We ran DFT-HSE06 on the Bi_Se defect in a sheet of MgPSe3 (1 out of 24) and found that its theoretical widest band gap in the vicinity of the Fermi level is 1.254 eV, its theoretical highest occupied to lowest unoccupied eigenvalue gap is 1.254 eV, its total spin magnetic moment of the cell is 1 Bohr magnetons and its largest local spin magnetic moment μ_spin is 0.273 Bohr magnetons. When the Pb_Al defect in 2H-CuAlO2 [P63/mmc] (25% Pb doping) is calculated with DFT-PBEsol, the theoretical widest band gap in the vicinity of the Fermi level is 0.465 eV and the theoretical highest occupied to lowest unoccupied eigenvalue gap is 0.000 eV. We ran DFT-HSE06 on the Mo_In defect in chalcopyrite AgInTe2 (1 out of 8) and found that its theoretical widest band gap in the vicinity of the Fermi level is 0.625 eV, its theoretical highest occupied to lowest unoccupied eigenvalue gap is 0.625 eV, its total spin magnetic moment of the cell is 1 Bohr magnetons and its largest local spin magnetic moment μ_spin is 0.834 Bohr magnetons. Experiment gives undoped AgInTe2 (I-42d) a band gap of 0.95 eV (photoconductivity). We ran DFT-HSE06 on rhombohedral PdNiF6 [R-3] and found that its theoretical widest band gap in the vicinity of the Fermi level is 3.074 eV, its theoretical highest occupied to lowest unoccupied eigenvalue gap is 3.074 eV and its largest local spin magnetic moment μ_spin is 1.774 Bohr magnetons. When the neutral Ti_i defect in monoclinic Ti3SiO8 [Cm] (calculated in a cell of 36 atoms) is calculated with vdW-DF-cx, the theoretical widest band gap in the vicinity of the Fermi level is 2.513 eV and the theoretical highest occupied to lowest unoccupied eigenvalue gap is 0.000 eV. When the La_Y defect in perovskite YGaO3 [Pnma] (1 out of 8) is calculated with RS-DDH, the theoretical widest band gap in the vicinity of the Fermi level is 6.354 eV and the theoretical highest occupied to lowest unoccupied eigenvalue gap is 6.354 eV. When triclinic Al13Ge2P10Sb5 [P1] (dopants close together) is calculated with DFT (LDA), the theoretical widest band gap in the vicinity of the Fermi level is 0.381 eV and the theoretical highest occupied to lowest unoccupied eigenvalue gap is 0.161 eV. We ran HSE06+D3(BJ) on the Bi_Te defect (5-fold site) in β-TeI (1 out of 12) and found that its theoretical widest band gap in the vicinity of the Fermi level is 0.745 eV, its theoretical highest occupied to lowest unoccupied eigenvalue gap is 0.745 eV, its total spin magnetic moment of the cell is 1 Bohr magnetons and its largest local spin magnetic moment μ_spin is 0.281 Bohr magnetons. In the lab, undoped TeI (β, C2/m) shows a band gap of 0.78 eV (single crystal, thermal gap from conductivity, electrical conductivity vs temperature). We ran LDA+U on the Al_Fe defect (site 1 of 2) in monoclinic Rb4K2Fe2O5 [Cm] (1 out of 4) and found that its theoretical widest band gap in the vicinity of the Fermi level is 0.550 eV and its theoretical highest occupied to lowest unoccupied eigenvalue gap is 0.029 eV. When the neutral Se_S defect (next to 3 Ti) in trigonal TiSnSSe3 [P3m1] (calculated in a cell of 36 atoms) is calculated with HSE06+D3(BJ), the theoretical widest band gap in the vicinity of the Fermi level is 0.496 eV and the theoretical highest occupied to lowest unoccupied eigenvalue gap is 0.496 eV. When the N_O defect (site 4 of 8) in monoclinic ordered Hf0.5Ti0.5GeO4 [Cm] (1 out of 24) is calculated with RS-DDH, the theoretical widest band gap in the vicinity of the Fermi level is 3.753 eV, the theoretical highest occupied to lowest unoccupied eigenvalue gap is 3.753 eV, the total spin magnetic moment of the cell is 1 Bohr magnetons and the largest local spin magnetic moment μ_spin is 0.707 Bohr magnetons. We ran M06-HF on the Te_S defect (site 4 of 5) in trigonal ordered Hg0.25Zn0.75S0.625Se0.375 [P3m1] (1 out of 15) and found that its theoretical widest band gap in the vicinity of the Fermi level is 6.000 eV and its theoretical highest occupied to lowest unoccupied eigenvalue gap is 6.000 eV. We ran DFT-r2SCAN on Zn4S3Se [P63mc] and found that its theoretical widest band gap in the vicinity of the Fermi level is 2.140 eV and its theoretical highest occupied to lowest unoccupied eigenvalue gap is 2.140 eV. When the neutral Se_S defect in tetragonal ordered ZnS0.25Se0.5Te0.25 [I-4] (calculated in a cell of 32 atoms) is calculated with HSE12, the theoretical widest band gap in the vicinity of the Fermi level is 2.674 eV and the theoretical highest occupied to lowest unoccupied eigenvalue gap is 2.674 eV. We ran HSE06+D3(BJ) on orthorhombic Sb2S3 and found that its theoretical widest band gap in the vicinity of the Fermi level is 1.824 eV and its theoretical highest occupied to lowest unoccupied eigenvalue gap is 1.824 eV. Experimentally, Sb2S3 (Pnma) has a band gap of 1.62 eV. We ran HSE06+D3(BJ) on InGa3Te3Se [P3m1] and found that its theoretical widest band gap in the vicinity of the Fermi level is 1.160 eV and its theoretical highest occupied to lowest unoccupied eigenvalue gap is 1.160 eV.